Computed values

With BEEF-vdW, we obtain for C8 Cr3 Hf2 Ta3 (P2/m, monoclinic) (+4.5% uniaxial strain along [001]) a calculated band gap of 0.00 eV.

Calculations on InSb3S2Te4 (Pm) (-1% biaxial strain in the (001) plane) with r2SCAN50 (remark: doubtful: the step to a band edge, which was taken from another method's bands, may not hold here) yield a calculated band gap of 1.94 eV.

With HSE06, we obtain for Ir1 Pt1 Si2 Sr2 (P-4m2, tetragonal) (+3.6% shear strain between [100] and [001]) a calculated band gap of 0.00 eV.

With GW (G₀W₀@r2SCAN), we obtain for PbN3Cl (P21/m) a calculated band gap of 4.43 eV.

With WC, we obtain for Pt2 Si4 Ti3 (P3m1, trigonal) a calculated band gap of 0.00 eV.

Calculations on In2Al4As5Sb (P3m1) (-0.5% biaxial strain in the (0001) plane) with PBEsol yield a calculated band gap of 0.37 eV.

With GW (G₀W₀@PBE), we obtain for SnSSe (P63mc) (+1% biaxial strain in the (0001) plane) a calculated band gap of 1.41 eV. In the lab, SnSSe (alloy, P-3m1) shows a band gap of 1.59 eV (nanostructure, diffuse reflectance).

Calculations on Co2 Ni1 Pd1 (P4/nmm, tetragonal) with r²SCAN yield a calculated band gap of 0.00 eV.

With M06-SX, we obtain for C8H10P2 (P21/c, monoclinic) (at 1 GPa) a calculated band gap of 4.66 eV.

With HSE06, we obtain for C10H8Br2Cl2N2Pd (P-1) a calculated band gap of 3.96 eV.

With DD-PBE0, we obtain for C8H32B6CrO2 (P21/c) (at 4.5 GPa) (remark: not the ground state; doubtful: the run may have ended in a false, metastable or unconverged electronic or spin state) a calculated band gap of 4.81 eV.

With r2SCAN+D3(BJ), we obtain for Br6 C4 (R-3m, rhombohedral) (at 4.5 GPa) a calculated band gap of 2.08 eV.